Computed values

SevenNet-l3i5 (machine-learned potential) predicts that a sulfur-for-nitrogen substitution (site 2 of 3) in trigonal Hf3Zr2TiN6 in P-3m1, no. 164 (substitution level 1/24) has a ΔE_sub of 1.90 eV.

DFT (r2SCAN) gives tetragonal RbAlO2 in I-42d, no. 122 a theoretical energy gap of 4.75 eV.

DFT (r2SCAN) gives a neutral niobium self-interstitial in rhombohedral Ti2TaNbC3 in R3m, no. 160 (28-atom host supercell) (remark: doubtful: the cell, or its vacuum, may be too small for this result) a density of electronic states g(E) within roughly 0.4 eV on either side of the Fermi level of 0.378 states/eV per atom.

SG4 gives Hf2Zr3C5 in C2/m a theoretical energy gap of 0.00 eV.

DFT (r2SCAN) predicts that a silicon-for-tellurium substitution in coloradoite (HgTe) (substitution level 1/27) has a ΔE_sub of 1.94 eV.

vdW-DF-C09 predicts that Ta substituting for V in NbVO5 in Pnma (1 in 4) (remark: doubtful: it includes the strain energy of another functional's geometry) has a ΔE_sub of -0.89 eV.

hybrid DFT (HSE06) predicts that a tungsten-for-silver substitution in chalcopyrite AgGaTe2 (substitution level 1/8) has a theoretical largest spacing between adjacent energy levels near the Fermi level of 0.463 eV and a theoretical ε(lowest unoccupied) − ε(highest occupied) of 0.000 eV. When undoped AgGaTe2 (chalcopyrite, I-42d) is measured, the band gap is 1.32 eV (298 K, direct).

DFT (LDA) predicts that a sheet of CdSn2S3 in Imm2 (2 layers) (remark: doubtful) has a density of electronic states g(E) within roughly 0.2 eV on either side of the Fermi level of 0.053 states/eV per atom.

HISS predicts that a neutral hafnium-on-niobium antisite defect (site 1 of 3) in rhombohedral HfNb3WC5 in R3m, no. 160 (40-atom host supercell) has a density of electronic states g(E) within roughly 0.4 eV on either side of the Fermi level of 0.248 states/eV per atom.

hybrid DFT (HSE06) predicts that a germanium-for-boron substitution in hexagonal Ca3BPO3 in P6_3/mmc, no. 194 (substitution level 1/6) has a ΔE_sub of 4.74 eV.

DFT (r2SCAN) gives the (010) surface of SrCa5O6 in C2/m (5.1 Å film) a VBM depth below vacuum of 3.38 eV.

hybrid DFT (HSE06) predicts that SrY2O4 in Fd-3m has a G_Hill of 43.76 GPa, a VRH Young's modulus of 116.7 GPa, a second-order elastic constant C11 of 153.6 GPa, a second-order elastic constant C12 of 98.67 GPa, a second-order elastic constant C44 of 59.83 GPa and a VRH Poisson's ratio of 0.334. When SrY2O4 (Pnma) is measured, the shear modulus is 64 GPa (polycrystal, 99% dense, ultrasonic pulse-echo). When SrY2O4 (orthorhombic, Pnma) is measured, the Young's modulus is 162 GPa.